Compound; Space group; Case; Functional; Result; observed
Mg₃Y₃Ir₂Zn; P31m; tantalum on the yttrium site (TaY), 1 in every 9 substituted; r²SCAN; "unit-cell parameter a 7.386 Å; unit-cell edge length c 3.941 Å; ⟨d⟩ from the doped site to its 11 NNs 3.003 Å; ΔV_atom/V_atom -2.015 %"; -
CrFeCo₄Al₂; R3̄m; cadmium on the aluminum site (CdAl), x_Cd = 12.5%; GGA-PBEsol; "unit-cell parameter a 4.002 Å; unit-cell edge length c 19.60 Å; ⟨d⟩ from the doped site to its 8 NNs 2.541 Å; ΔV_atom/V_atom 1.443 %"; -
rock-salt TaC; -; silver on the tantalum site (AgTa), 1 in every 27 substituted; r²SCAN; "unit-cell parameter a 4.472 Å; ⟨d⟩ from the doped site to its 6 NNs 2.345 Å; ΔV_atom/V_atom 0.641 %"; -
SrSnGe; P3m1; indium on the tin site (InSn), 1 in every 9 substituted; r²SCAN; "unit-cell parameter a 4.361 Å; unit-cell edge length c 5.345 Å; ⟨d⟩ from the doped site to its 3 NNs 2.751 Å; ΔV_atom/V_atom -0.264 %"; -
BaMg2Sb2; P-3m1; -; r²SCAN; "unit-cell parameter a 4.789 Å; unit-cell edge length c 8.194 Å; ρ 4.382 g/cm3; average nearest-neighbor distance 3.027 Å; average distance from Mg to its 4 nearest neighbors 2.901 Å"; a = 4.768, c = 8.129 Å (polycrystal, powder X-ray diffraction), density 4.47 g/cm³ (Al2CaSi2 type, X-ray density)
FePt2Ni6; C2/m; -; r²SCAN; "unit-cell parameter a 8.193 Å; unit-cell parameter b 3.590 Å; unit-cell edge length c 7.711 Å; ρ 12.39 g/cm3; average nearest-neighbor distance 2.465 Å; conventional-cell β 109.4 °"; -
ordered Mg₀.₈Zn₀.₂S₀.₈Se₀.₂; Cm; -; GGA-PBEsol; "unit-cell parameter a 6.917 Å; unit-cell parameter b 3.998 Å; unit-cell edge length c 16.45 Å; ρ 2.726 g/cm3; average nearest-neighbor distance 2.420 Å; average distance from Se to its 4 nearest neighbors 2.483 Å"; -
MoNi₅; F4̄3m; lead on the molybdenum site (PbMo), 1 in every 4 substituted; r²SCAN; "unit-cell parameter a 6.535 Å; ⟨d⟩ from the doped site to its 16 NNs 2.810 Å; ΔV_atom/V_atom 3.051 %"; -
Zr2PdNiGe4; Pm; Sb substituting for Ge (next to 3 Ge, 2 Ni, 2 Pd and 2 Zr), 1 in 16; r²SCAN; "unit-cell parameter a 5.541 Å; unit-cell parameter b 4.000 Å; unit-cell edge length c 6.307 Å; ⟨d⟩ from the doped site to its 9 NNs 2.885 Å; ΔV_atom/V_atom 2.598 %"; -
NbGe2; P6422; -; r²SCAN; "unit-cell parameter a 4.980 Å; unit-cell edge length c 6.773 Å; ρ 8.155 g/cm3; average nearest-neighbor distance 2.669 Å; shortest interatomic contact 2.661 Å"; a = 4.943 Å (CrSi2 type), density 8.295 g/cm³ (CrSi2 type, X-ray density)
ordered Ti₂CS₀.₅Se₀.₅; P6̄m2; chlorine on the sulfur site (ClS), 1 in every 4 substituted; r²SCAN; "unit-cell parameter a 3.240 Å; unit-cell edge length c 11.45 Å; ⟨d⟩ from the doped site to its 6 NNs 2.587 Å; ΔV_atom/V_atom 0.641 %"; -
InGa7Sb8; Cm; As substituting for Sb (site 8 of 8), 1 in 24; r²SCAN; "unit-cell parameter a 7.546 Å; unit-cell parameter b 4.359 Å; unit-cell edge length c 28.64 Å; ⟨d⟩ from the doped site to its 4 NNs 2.518 Å; ΔV_atom/V_atom -0.833 %"; -